DFT-LDA gives otavite (CdCO3) (R-3c) a bulk elastic modulus of 118 GPa. In the lab, it shows a bulk modulus of 98 GPa (powder, 295 K, X-ray P-V data to 7.3 GPa).

vdW-DF2 predicts that KEuGeS4 (P21, No. 4) (remark: the same as without the splitting, since it is a metal in vdW-DF2) has a frequency of the highest optical mode at Γ with LO–TO splitting of 355 cm⁻¹.